Simulation summary

At the RPBE level, the (001) surface of AlV4Te8 [C2/m] (slab: large) shows an adsorption energy of H by RPBE of -0.52 eV, an adsorption energy of Cl by RPBE of -1.82 eV and an adsorption energy of H less that of Cl by RPBE of 1.30 eV.

According to r²SCAN, the (10-10) surface of Zr5Pb3Si [P63/mcm] has a work function of 4.22 eV.

At the RPBE level, the (111) surface of Rh [Fm-3m] shows an adsorption energy of H by RPBE of -0.40 eV, an adsorption energy of CO by RPBE of -1.631 eV and an adsorption energy of H less that of CO by RPBE of 1.23 eV.

According to r²SCAN, L12 ScAl3 has a density of 3.06 g/cm³, a cohesive energy of 4.18 eV/atom and a states at Fermi level of 0.297 per eV per atom. In the lab, ScAl3 (Pm-3m) shows a density of 3.032 g/cm³ (X-ray density).

At the DD-r2SCANH with spin-orbit coupling level, Ba2Zr3S8 [C2/m] shows an excess of the least direct gap over the band gap by DD-r2SCANH of 0.14 eV.

According to r²SCAN, a (010)-oriented HfZr2C2 surface [C2/m] has a work function of 2.99 eV.

According to HSE, Ru11IrO48 [C2] has a computed band gap of 1.53 eV.

At the r²SCAN level, Zr5AlSb3 [P63/mcm] shows a net moment of 0.00 μB/atom.

At the r2SCAN+rVV10 level, Li9AgCd2 [P-3m1] shows an energy of formation of -0.13 eV/atom.

According to r²SCAN, a (10-10)-oriented HoTaN2 surface [P63/mmc] (slab: large) has an adsorption energy of H by r2SCAN of -0.89 eV, an adsorption energy of N by r2SCAN of -1.81 eV and an adsorption energy of H less that of N by r2SCAN of 0.92 eV.

According to r²SCAN, interstitial Au (Au_i) in GGG (Gd3Ga5O12) (remark: with the framework broken) has a binding energy of one added Au atom of -6.46 eV.

At the r2SCAN+rVV10 level, the (001) surface of GaAsSe [Pnma] shows a surface energy of 0.16 J/m2.

According to r²SCAN, the (150) surface of HoNiGa4 [Cmcm] (no spin) has a surface energy of 1.23 J/m2.

At the HSE level, In2Se5 [C2] shows a computed least direct gap of 2.00 eV and a computed band gap with spin-orbit coupling of 1.93 eV.

According to r²SCAN, a (311)-oriented Heusler Ni2NbGa surface [Fm-3m] (spin-paired calculation) has a work function of 4.45 eV.

According to HSE, La2Pd2O7 [Fd-3m] has a computed least direct gap of 2.58 eV, a computed band gap with spin-orbit coupling of 2.07 eV, a density of 7.02 g/cm³ and an energy above competing phases of 46 meV/atom.

According to the study of doping limits (r2SCAN, against HSE06's band edges), chalcopyrite MgSiAs2 has a n-type doping limit below the conduction-band bottom of 0.08 eV and a p-type doping limit above the valence-band top of 0.04 eV.

According to r²SCAN, ScMnSi2 [Pbam] has an energy of formation of -0.59 eV/atom.

At the r²SCAN level, Li2Ag5Cd [Pbam] shows an energy of formation of -0.14 eV/atom.

At the r2SCAN+rVV10 level, Na2CuSb [Cmcm] shows a shear modulus of 17 GPa and a Young's modulus of 43 GPa.

According to r²SCAN, a neutral N monovacancy (V_N) in Ca4Ga2N [I41/amd] has a change of the net moment by a vacancy of 0.00 μB.

According to r²SCAN, scheelite-type SrMoO4 [I41/a] has a depth of the self-trapped electron's level of 1.76 eV, an electron self-trapping energy of 0.75 eV and a depth of the level of an electron self-trapped on Mo of 1.76 eV.

At the r²SCAN level, TiS [P-6m2] shows an elongation of the equilibrium shape of 1, a flatness of the equilibrium shape of 1.01, a mean surface energy of the equilibrium shape of 1.65 J/m², a formation energy of a 5 nm particle of -1.459 eV per atom, a sphericity of the equilibrium shape of 0.95 and a share of the equilibrium shape on {0001} of 2.2 %.

According to r²SCAN, dolomite CaMg(CO3)2 [R-3] has an elongation of the equilibrium shape of 1, a flatness of the equilibrium shape of 1.33, a share of the equilibrium shape on its main form of face of 79 %, a mean surface energy of the equilibrium shape of 0.60 J/m², a formation energy of a 5 nm particle of -2.273 eV per atom and a sphericity of the equilibrium shape of 0.862.

At the an optimally tuned hybrid with spin-orbit coupling level, wurtzite-stannite Cu2CdSiS4 shows a computed band gap of 2.61 eV. Experimentally, Cu2CdSiS4 (Pmn21) has an optical gap of 2.52 eV (at an unstated temperature, by diffuse reflectance spectroscopy).

According to r²SCAN, RbPbAsO4 [P21/m] has a net moment of 0.00 μB/atom.

According to r2SCAN+rVV10, YPt2Sn [P63/mmc] has a density of 12.46 g/cm³, an energy above competing phases of -32 meV/atom, a cohesive energy of 6.10 eV/atom and a states at Fermi level of 0.44 per eV per atom.

At the r2SCAN+rVV10 level, ordered InSb0.75As0.25 [P-43m] shows a shear modulus of 23 GPa and a Young's modulus of 60 GPa.

According to r²SCAN, a (11-20)-oriented Ti2IrGa3 surface [P63/mmc] has a work function of 4.24 eV.

At the r²SCAN level, a (100)-oriented Ti3InN surface [Pm-3m] shows an adsorption energy of whole H2O in r2SCAN of -0.65 eV.

According to r²SCAN, dilute-limit Si incorporation in Ti3VC4 [Cmmm] has a heat of solution of Si on C's site of 3.19 eV, a heat of solution of Si on C's site at saturation of 3.79 eV and a change of volume by one atom of Si on C's site of 11.0 Å³.

At the r²SCAN level, a (201)-oriented Ag5Ga2 surface [C2/c] shows an adsorption energy of whole H2O in r2SCAN of -0.25 eV.